Simulation summary

crystal	space group	system	method	remark	result	expt.
InBiS3	Pnma, No. 62	Cd dopant on a Bi site, 1 in 8	r²SCAN	-	calculated max. energy gap near E_F 1.970 eV; calculated E_gap (HOMO-LUMO) 0.000 eV	InBiS3 (Pnma): band gap 1.3 eV (film, 500 nm, optical absorption)
Pb5Sn3S4Se4	Pmm2	-	rev-vdW-DF2	-	calculated max. energy gap near E_F 0.248 eV; calculated E_gap (HOMO-LUMO) 0.248 eV	-
BiNiF5	C2/c, No. 15	-	r²SCAN	not the ground state	calculated max. energy gap near E_F 2.805 eV; calculated E_gap (HOMO-LUMO) 2.805 eV	-
KNa2Au3P2	R-3m	-	r²SCAN	-	calculated max. energy gap near E_F 0.597 eV; calculated E_gap (HOMO-LUMO) 0.597 eV	-
PbZnS2	P3m1	-	DD-r2SCANH	-	calculated max. energy gap near E_F 1.047 eV; calculated E_gap (HOMO-LUMO) 1.047 eV	-
ferroelectric NbLiO3	R3c, No. 161	-	HSE06	-	calculated max. energy gap near E_F 5.033 eV; calculated E_gap (HOMO-LUMO) 5.033 eV	band gap 4.19 eV (ultraviolet reflectivity)
ZrBaF6	Cmme, No. 67	Br dopant on a F site (3-fold site), 1 in 24	PBEsol	-	calculated max. energy gap near E_F 4.867 eV; calculated E_gap (HOMO-LUMO) 4.867 eV	-
ZnCd3Se2Te2	Amm2, No. 38	As dopant on a Te site, 1 in 8	PBEsol	-	calculated max. energy gap near E_F 0.293 eV; calculated E_gap (HOMO-LUMO) 0.000 eV	-
MgCd2Zn2O5	Cm	-	mBJ	-	calculated max. energy gap near E_F 2.099 eV; calculated E_gap (HOMO-LUMO) 2.099 eV	-
Ga3BNP3	Amm2, No. 38	neutral Ga on the B site, 48-atom cell	HSE06	-	calculated max. energy gap near E_F 0.499 eV; calculated E_gap (HOMO-LUMO) 0.499 eV	-
AlGa2N3	P-4m2, No. 115	C dopant on a N site (site 1 of 3), 1 in 24	optB88-vdW	doubtful	calculated max. energy gap near E_F 1.950 eV	AlGa2N3 (alloy, P63mc): band gap 4.09 eV (film, photoluminescence peak)
H4MnAs3NS6	R3, No. 146	O dopant on a N site, 1 in 4	r²SCAN	-	calculated max. energy gap near E_F 1.601 eV; calculated E_gap (HOMO-LUMO) 0.000 eV	undoped H4MnAs3NS6 (R3): band gap 2.08 eV (optical absorption edge)
AgNCO	R-3, No. 148	neutral vacant O site, 24-atom cell	rVV10	-	calculated max. energy gap near E_F 2.691 eV; calculated E_gap (HOMO-LUMO) 2.691 eV	-
WMoTe4	-	Nb substituting for W in a sheet, 1 in 6	PBEsol	-	calculated max. energy gap near E_F 1.131 eV; calculated E_gap (HOMO-LUMO) 0.000 eV	-
MnMgRb2F6	Fm-3m, No. 225	neutral Li at an interstitial site, 40-atom cell	r2SCANh	doubtful: the moment doesn't fit the electron count, so bands are partly filled on this k-mesh	calculated max. energy gap near E_F 4.413 eV; calculated E_gap (HOMO-LUMO) 0.000 eV; total spin moment m_s of the cell 19.25 Bohr magnetons; largest on-site spin moment 4.333 Bohr magnetons	-
MoWS3Se	P-1, No. 2	-	LDA	-	calculated max. energy gap near E_F 0.784 eV; calculated E_gap (HOMO-LUMO) 0.784 eV	-
WCaO4	C2/c, No. 15	-	HSE06	-	calculated max. energy gap near E_F 5.828 eV; calculated E_gap (HOMO-LUMO) 5.828 eV	-
PuNa5O6	C2/m, No. 12	neutral vacant O site (site 1 of 2), 36-atom cell	PBEsol	-	calculated max. energy gap near E_F 0.728 eV; calculated E_gap (HOMO-LUMO) 0.000 eV	-
Zn3CdMgO5	Cm, No. 8	neutral vacant O site (site 5 of 5), 30-atom cell	PBEsol	-	calculated max. energy gap near E_F 1.766 eV; calculated E_gap (HOMO-LUMO) 1.766 eV	-
Ba2BiTaO6	R-3	V substituting for Bi, 1 in 4	HSE06	doubtful	calculated max. energy gap near E_F 2.126 eV	Ba2BiTaO6 (R-3): band gap 3.2 eV (film, 40 nm, optical absorption)
Cu3KSe2	C2/m, No. 12	Zn dopant on a Cu site (9-fold site), 1 in 18	mBEEF	-	calculated max. energy gap near E_F 0.293 eV; calculated E_gap (HOMO-LUMO) 0.000 eV	-
Gd2Ti2O7	Fd-3m	-	HSE06	-	calculated max. energy gap near E_F 4.454 eV; calculated E_gap (HOMO-LUMO) 4.454 eV; largest on-site spin moment 6.839 Bohr magnetons	band gap 3.5 eV (cubic pyrochlore), ordered moment 7 μB (pyrochlore, polycrystal, for Gd, 0.8 K, on the ordered three quarters of Gd spins, intermediate phase, 160Gd-enriched, polarised neutron diffraction)
Li5AuO4	C2/m	P substituting for O, 1 in 16	PBEsol	doubtful	calculated max. energy gap near E_F 0.576 eV	-
MoSrO4	C2/c, No. 15	Au dopant on a Mo site, 1 in 4	BEEF-vdW	doubtful	calculated max. energy gap near E_F 1.256 eV	-